First-principles data

Formula	Space group	System	observed	Theory	Remark	B0 [GPa]
Sc3GaN4	R-3m	lattice parameters set to Sc3InN4 values	-	PET-OMat-S (machine-learned potential)	-	145
LiAg2Cl6	P321	-	-	SevenNet-0 (machine-learned potential)	-	21
CsY2CAs	P4mm	-	-	PBE	-	25
YHfC2	R-3m	-	-	PET-MAD-S 1.6 (machine-learned potential)	-	145
2H-CuInO2	P63/mmc	-	-	LDA	-	143
B4P3N	P-43m	-	-	PBE	-	186
Y3Sc2InAs6	P3m1	-	-	PBEsol	-	84
Al2SeS	P-6m2	-	-	PET-OMAD-S+D3(BJ) (machine-learned potential)	-	38
Ba3ZrSn2O9	P4/mmm	-	-	rigid-ion Morse (force field)	-	163
Cr6PGe5	R32	-	-	SevenNet-l3i5 (machine-learned potential)	doubtful: it relaxed to a cell whose proportions differ from the given one's by over 8%	72
B2 CoFe	-	-	bulk modulus 188 GPa (300 K)	MACE-MPA-0 (machine-learned potential)	-	212
NbSeTe	P63mc	-	-	rev-vdW-DF2	-	41
SnGe2Si3N8	Pm	-	-	PBEsol	-	154
yttrium nitride	Fm-3m	lattice parameters set to ScN values	-	PBEsol	-	425
In3GaSe4	P3m1	-	-	PET-OMAD-S+D3(BJ) (machine-learned potential)	-	36
GeTiO4	F-43m	-	-	r2SCAN	-	111